Calculated properties

| Formula | Symmetry | lab value | Functional | Result |
|---|---|---|---|---|
| K2NaPu3O12 | R-3m | - | r2SCAN+U | Pu spin moment magnitude (with SOC) 0.99 Bohr magnetons; net spin moment μ$_{S}$ from a spin-orbit calculation 0.97 μB per formula unit |
| ordered Rb$_{1.5}$Na$_{0.5}$MnBr$_{4}$ | #164 | - | r2SCAN+U+rVV10 | Néel temperature 0.82 K; magnetic transition temperature from mean-field theory (MFT) 2.8 K; paramagnetic Curie temperature θ$_{p}$ -8.3 K; spin-wave bandwidth 0.48 meV |
| RbNa$_{2}$Bi | #59 | - | r2SCAN+rVV10 | E$_{hull}$ 15 meV/atom; cohesive energy 1.90 eV atom⁻¹; ρ 3.80 g/cm3; formation enthalpy with spin-orbit coupling -0.482 eV atom⁻¹ |
| MnTe | Pnma | MnTe (NiAs type, P63/mmc): smallest direct gap 1.3 eV (approximate); MnTe (P63/mmc): band gap 1.3 eV (roughly, an indirect gap, at liquid-helium temperature, on a bulk sample) | r2SCAN+rVV10 | computed minimum vertical gap between the valence and conduction bands 1.89 eV; computed band gap in the presence of spin-orbit coupling 1.67 eV |
| LaCeMn$_{2}$Sb$_{2}$O$_{2}$ | #99 | - | DFT-r2SCAN | magnitude of e²qQ/h at the Mn site 8.96 MHz; frequency of the uppermost Mn NQR line 2.68 MHz; EFG V$_{zz}$ (O) -0.41 ×10²¹ V/m²; electric field gradient asymmetry η at the oxygen nucleus 0.91; magnitude of e²qQ/h at the O site 0.257 MHz; frequency of the uppermost O NQR line 0.069 MHz |
| Mg6Pd16Si7 | Fm-3m | - | DFT-r2SCAN | average volume per atom 15.0 Å³/atom |
| Cs$_{2}$NpSnTe$_{4}$ | #10 | - | r2SCAN+rVV10 shifted to the HSE06 gap | long-wavelength index of refraction 3.22; high-frequency relative permittivity 10.4; index of refraction at 589 nm 3.29; optical birefringence (λ → ∞) 1.019; birefringence value (Δn) at λ = 589 nm 0.637; absorption threshold for vertical transitions at α = 1 μm⁻¹ 0.54 eV |
| LaAgPF | P4/nmm | - | DFT-HSE06 | computed minimum vertical gap between the valence and conduction bands 0.48 eV; computed band gap in the presence of spin-orbit coupling 0.38 eV; computed SOC-corrected minimum direct gap 0.45 eV |